{"formula": "tetragonal CrAlLaS4", "sg": "I-4", "xc": "r2SCAN+rVV10", "calculated bandgap energy [eV]": 1.28}
{"formula": "half-Heusler CuMgSb", "sg": "F-43m", "xc": "PBE", "heat of formation [eV/atom]": -0.28}
{"formula": "orthorhombic FeFr3Cl5", "sg": "Cmcm", "xc": "r2SCAN+U+rVV10", "average volume per atom [Å^3/atom]": 32.2}
{"formula": "cubic OsTiMgSi", "sg": "F-43m", "xc": "PBE", "net magnetization [μB per atom]": 0.00}
{"formula": "orthorhombic Ni3Eu2Si5", "sg": "Ibam", "xc": "PBE", "rigidity modulus [GPa]": 70, "Young modulus [GPa]": 173}
{"formula": "trigonal erbium bromide", "sg": "P-31m", "xc": "r2SCAN+rVV10", "average volume per atom [Å^3/atom]": 33.4}
{"formula": "orthorhombic SnNd2S5", "sg": "Pbam", "xc": "r2SCAN", "mass density [g cm⁻³]": 5.33, "energy above the convex hull of competing phases [meV/atom]": -15, "experiment": "density 5.504 g/cm³ (orthorhombic, calculated from X-ray cell)"}
{"formula": "hexagonal BeTa2GdB5", "sg": "P63/mmc", "xc": "r2SCAN", "bulk modulus K [GPa]": 235}
{"formula": "LiGe", "sg": "I41/a", "xc": "r2SCAN", "average volume per atom [Å^3/atom]": 17.1, "experiment": "volume 17.23 Å³/atom (293 K, diffraction)"}
{"formula": "orthorhombic GaNaCs2Sb2", "sg": "Ibam", "xc": "PBE", "heat of formation [eV/atom]": -0.47}
{"formula": "U5CN3", "sg": "P3m1", "xc": "r2SCAN", "−ΔE for reaction with Fe(s) [eV/atom]": 0.00, "weight gain in the first step of iron uptake [%]": 0.0}
{"formula": "monoclinic Ga2PdBr8", "sg": "C2/m", "xc": "r2SCAN+rVV10", "net magnetization [μB per atom]": 0.00}